First-principles data

- tetragonal lithium aluminum oxide (LiAlO2) in P41212: r2SCAN meta-GGA ⟨q_Bader⟩(Li) 0.90 e, ⟨q_Bader⟩(Al) 2.56 e, ⟨q_Bader⟩(O) -1.73 e
- orthorhombic Al2CdAu5 in Immm: r2SCAN meta-GGA first-neighbor distance r(Au–Al) 2.55 Å, first-neighbor distance r(Au–Cd) 2.83 Å
- LaYCu2O2Se2 in P4mm: r2SCAN meta-GGA conduction-band effective mass parallel to the ab plane 0.29 m₀, c-axis electron effective mass 0.53 m₀
- rhombohedral NdPrN2 in R-3m: r2SCAN meta-GGA mh (∥ ab) 0.42 m₀, mh* (∥ c) 0.43 m₀
- monoclinic Au5Cu2Pd5 in C2/m: r2SCAN meta-GGA avg. Im ε_inter for λ from 800 to 2500 nm 29
- AuSn3Sb2 in Immm: r²SCAN+rVV10 density of electronic states at εF 0.46 per eV per atom
- cubic SnCd3Rb4Cl12 in Im-3m: r²SCAN+rVV10 rubidium electric field gradient (Vzz) 0.77 ×10²¹ V/m², Rb-site field-gradient asymmetry parameter 0.00, absolute value of the nuclear quadrupole coupling constant of rubidium 2.50 MHz, position of the highest-frequency peak in the rubidium NQR spectrum 1.25 MHz, cadmium electric field gradient (Vzz) -3.16 ×10²¹ V/m², Cd-site field-gradient asymmetry parameter 0.00
- hexagonal Ga3RhSr in P63/mmc: r2SCAN meta-GGA real relative permittivity (n² − k²) at 633 nm -7.2, imaginary permittivity ε″ at 633 nm 16
- triclinic PbMoO6Se in P-1: r2SCAN meta-GGA E_form -1.6 eV per atom
- Li3Sc2PuTe6 in C2/m: r²SCAN+rVV10 spacing between the uppermost valence band and the next one of like spin 0.16 eV
- ZrNiRh2 in P4/mmm: r2SCAN meta-GGA local magnetic moment on Zr -0.09 μ_B, local magnetic moment on Ni 0.66 μ_B, local magnetic moment on Rh 0.29 μ_B
- monoclinic Al2SiO5 in Pm: r2SCAN meta-GGA first-neighbor distance r(Si–O) 1.59 Å, first-neighbor distance r(Al–O) 1.69 Å
- HfNiRhIr in Pmmm: r2SCAN meta-GGA density of electronic states at εF 0.76 per eV per atom
- NiIrSe4 in C2/m: r²SCAN+rVV10 unscreened Drude plasma energy 3.46 eV, lowest principal unscreened plasma frequency 2.72 eV, energy of the lowest-lying plasmon 21.65 eV, LSPR quality factor −ε′/ε″ (λ = 633 nm) 0.17, αs (opaque sample) 46 %, luminous transmittance of a 10 nm thick film 34 %
- cubic Al20Cr2Yb in Fd-3m: r2SCAN meta-GGA cell volume per atom 16 A^3/atom; vs measured: volume = 16.48 Å³/atom (293 K, diffraction)
- orthorhombic PtRh3Ru2 in Cmcm: r2SCAN meta-GGA worst-axis ρ0λ 9.87 ×10⁻¹⁶ Ω m²